| crystal | symmetry | case | method | remark | result | lab value |
|---|---|---|---|---|---|---|
| fcc Ir | - | uniaxially strained by +1.6% along [110] | r2SCAN | - | volume per atom 14.3 Å^3/atom | unstrained Ir (Fm-3m): volume = 14.15 Å³/atom (diffraction) |
| ordered Al2Sn0.5Si0.5Te | I-4 | - | PBEsol | - | hole effective mass (harmonic mean over directions) 0.211 m_0; Hill shear modulus 25.84 GPa; modulus of elasticity (Hill average) 66.25 GPa; elastic stiffness coefficient c11 73.53 GPa; elastic stiffness coefficient c12 39.83 GPa | - |
| LaSc5Al4 | P4/mmm | - | mBEEF | doubtful: it includes the strain energy of another functional's geometry | formation energy -0.37 eV atom⁻¹ | - |
| Pb4SnTe5 | R-3m | (0001) biaxial strain, ε = -3% | HSEsol | - | calculated direct band gap 0.708 eV | Pb0.8Sn0.2Te (alloy, Fm-3m): band gap = 0.21 eV (300 K, p-type, electrolyte contact, near-surface region, capacitance-voltage extrapolation) |